DFT results

At the EAM (force field) level, Co3NiCu2 (Amm2) shows a mean atomic volume of 11.3 Å^3/atom.

At the PET-OMat-S (machine-learned potential) level, LaPt₄In intermetallic (Cmmm) shows a mean atomic volume of 20.0 Å^3/atom.

At the DFT-r2SCAN level, In8AsP3Sb4 (C2) shows a mean atomic volume of 30.5 Å^3/atom.

According to DFT-PBEsol, barium sodium aluminum fluoride (BaNaAlF₆) (P312) (under 1.5 GPa) has a mean atomic volume of 14.9 Å^3/atom. In the lab, BaNaAlF6 (Pna21) at ambient pressure shows a volume of 13.93 Å³/atom (diffraction).

According to r2SCAN+D3(BJ), tantalum tungsten selenide (TaW₃Se₈) (Imm2) has a mean atomic volume of 20.9 Å^3/atom.

According to HSE06+D3, C₇H₄Br₂O (P2₁/m) (-1.5% biaxial strain parallel to (010)) has a mean atomic volume of 13.0 Å^3/atom. In the lab, unstrained C7H4Br2O (P21/m) shows a volume of 12.96 Å³/atom (123 K, diffraction).

At the DFT-r2SCAN level, LaCuSb₂O₇Cl (P4/mmm) (under 12 GPa) shows a mean atomic volume of 13.7 Å^3/atom.

At the DFT (LDA) level, lithium gold antimonide (Li₂AuSb) (F4̄3m) (uniaxially strained by -0.75% along [110]) shows a mean atomic volume of 16.9 Å^3/atom. In the lab, unstrained Li2AuSb (F-43m) shows a volume of 16.71 Å³/atom (diffraction).

At the PET-OMAD-S (machine-learned potential) level, aluminum lead tantalum oxide (AlPb₂TaO₆) (I4/m) (under 6 GPa) shows a mean atomic volume of 11.6 Å^3/atom.

According to DFT-r2SCAN, Zr4Pt4SnGeSi2 (Pm) (+1.2% uniaxial strain along [001]) has a mean atomic volume of 19.9 Å^3/atom.

According to DFT-r2SCAN, Co₂In intermetallic (P6₃/mmc) has a mean atomic volume of 14.4 Å^3/atom.

According to MACE-MPA-0 (machine-learned potential), PdCu₄Sn intermetallic (F4̄3m) has a mean atomic volume of 14.1 Å^3/atom.

At the DFT-r2SCAN level, YAgCuPb intermetallic (F4̄3m) shows a mean atomic volume of 20.7 Å^3/atom.

At the DFT-PBEsol level, rubidium sodium lithium phosphide (RbNa₂Li₃P₂) (R3̄m) shows a mean atomic volume of 22.9 Å^3/atom.

According to DFT-PBEsol, Sc3AlO (Pm-3m) (+3% biaxial strain in the (111) plane) has a mean atomic volume of 17.1 Å^3/atom.

According to DFT-HSE06, BaIn intermetallic (I4/mmm) has a mean atomic volume of 37.8 Å^3/atom.

According to DFT-r2SCAN, InAl4N2P3 (R3m) (+1% biaxial strain in the (0001) plane) has a mean atomic volume of 17.5 Å^3/atom.

According to r2SCAN+rVV10, Ti2Sn (P63/mmc) (-3% uniaxial strain along [11-20]) has a mean atomic volume of 17.8 Å^3/atom. Measurements on unstrained Ti2Sn (P63/mmc) find a volume of 17.81 Å³/atom (diffraction).

According to DFT-PBEsol, hafnium indium phosphide (Hf₃InP) (Cmcm) (uniaxially strained by +1.6% along [010]) has a mean atomic volume of 20.3 Å^3/atom.

According to DFT-HSE06, W5Si3 (I4/mcm) (+1.6% biaxial strain in the (110) plane) has a mean atomic volume of 14.5 Å^3/atom.

According to DFT-PBEsol, Ni₂Ag₂In₅Bi intermetallic (P3m1) (under 1 GPa) has a mean atomic volume of 20.3 Å^3/atom.

At the MACE-MPA-0 (machine-learned potential) level, niobium nitride (Nb₄N₅) (I4/m) shows a mean atomic volume of 11.4 Å^3/atom. When it is measured, the volume is 11.28 Å³/atom (diffraction).

At the PET-OMat-S (machine-learned potential) level, Y₃Sc₃B₂N₈ (R3m) shows a mean atomic volume of 11.2 Å^3/atom.

According to DFT-r2SCAN, NbRu3O8 (C2/m) (+1% biaxial strain in the (001) plane) has a mean atomic volume of 10.9 Å^3/atom.